Bulk modulus: theory against experiment

NaCl-type BaO
- calculated, DFT (r2SCAN): 76 GPa
- calculated, DFT (LDA): 86.19 GPa
- calculated, DFT-PBE: 69.49 GPa
- calculated, AFQMC: 77.83 GPa
- calculated, DFT-PBEsol: 78.12 GPa
- experiment: 74.06 GPa (298 K, isothermal)
- experiment: 75.4 GPa (rock salt, 298 K, adiabatic, Hill average of single-crystal constants, ultrasonic pulse)
- experiment: 66.2 GPa (halite, isothermal)
- experiment: 69 GPa (NaCl type)

cubic ZrW2O8 (P213)
- calculated, hybrid DFT (HSE06): 100 GPa
- calculated, BLYP: 84.5 GPa
- calculated, DFT (LDA): 105 GPa
- calculated, DFT (r2SCAN): 100 GPa
- calculated, PBE0: 101 GPa
- experiment: 72.5 GPa (cubic)
- experiment: 74.5 GPa (alpha, cubic, 300 K, resonant ultrasound)

CdSe (Fm-3m)
- calculated, rev-vdW-DF2: 65.62 GPa
- calculated, DFT (r2SCAN): 70 GPa
- calculated, DFT (LDA): 79.59 GPa
- calculated, DFT-PBE: 61.03 GPa
- calculated, PBE+D3: 69.53 GPa
- experiment: 74 GPa (6-coordinate, high-pressure phase)

β-Ca2SiO4 (P21/c)
- calculated, DFT (r2SCAN): 109 GPa
- calculated, DFT (LDA): 119 GPa
- calculated, r2SCAN+rVV10: 114 GPa
- experiment: 103 GPa (powder)

β-B2O3
- calculated, r2SCAN+rVV10: 173 GPa
- calculated, hybrid DFT (HSE06): 179 GPa
- calculated, r2SCAN+U: 174 GPa
- calculated, DFT (r2SCAN): 174 GPa
- calculated, the RPA on the bulk modulus (on r2SCAN's orbitals): 178.4 GPa
- experiment: 169 GPa (powder, synchrotron X-ray diffraction in a diamond anvil cell)

PrP (Fm-3m)
- calculated, DFT-PBE: 62.52 GPa
- calculated, r2SCAN+rVV10: 82.2 GPa
- calculated, MACE-MPA-0 (machine-learned potential): 75.4 GPa
- experiment: 74 GPa (powder, high-pressure synchrotron X-ray diffraction)

zinc-blende GaSb (F-43m)
- calculated, PBE0: 54.9 GPa
- calculated, DFT-PBE: 44.81 GPa
- calculated, DFT-PBEsol: 51.44 GPa
- calculated, DFT (r2SCAN): 53 GPa
- calculated, PW91: 46 GPa
- experiment: 56 GPa (polycrystal, 298 K)
- experiment: 56.4 GPa (single crystal, 298 K, from single-crystal elastic constants)
- experiment: 56.3 GPa (zincblende)

chalcopyrite CuGaS2 (I-42d)
- calculated, optB88-vdW: 76.5 GPa
- calculated, DFT-PBE: 75.4 GPa
- calculated, vdW-DF2: 59.1 GPa
- calculated, the RPA on the bulk modulus (on r2SCAN's orbitals): 81 GPa
- calculated, DFT-PBEsol: 87.42 GPa
- experiment: 96 GPa
- experiment: 97 GPa (chalcopyrite)
- experiment: 94 GPa (chalcopyrite)

C15 ZrV2 (Fd-3m)
- calculated, PET-MAD-S 1.6 (machine-learned potential): 106.8 GPa
- calculated, DFT-PBE: 139.5 GPa
- calculated, DFT-PBEsol: 151.2 GPa
- calculated, vdW-DF2: 129.2 GPa
- calculated, SevenNet-0 (machine-learned potential): 138.1 GPa
- experiment: 135.1 GPa (resonant ultrasound spectroscopy)

perovskite CaTiO3 (Pnma)
- calculated, hybrid DFT (HSE06): 194 GPa
- calculated, DFT-PBEsol: 186 GPa
- calculated, DFT (r2SCAN): 191 GPa
- calculated, AFQMC on the volume (with the RPA's size correction): 190.4 GPa
- calculated, rigid-ion Morse (force field): 183.2 GPa
- experiment: 170.9 GPa (orthorhombic perovskite, single crystal, single-crystal XRD equation of state)
- experiment: 177 GPa (perovskite, adiabatic)

Eu2O3 (C2/m)
- calculated, DFT (r2SCAN): 122 GPa
- experiment: 159 GPa (give or take 9, by x-ray diffraction under pressure)

monoclinic PbCrO4
- calculated, hybrid DFT (HSE06): 31.8 GPa
- calculated, DFT-PBE: 28.8 GPa
- calculated, DFT-PBEsol: 46.1 GPa
- calculated, DFT (r2SCAN): 48 GPa
- calculated, DFT (LDA): 61.5 GPa
- experiment: 57 GPa (powder, 295 K, X-ray diffraction in a diamond cell)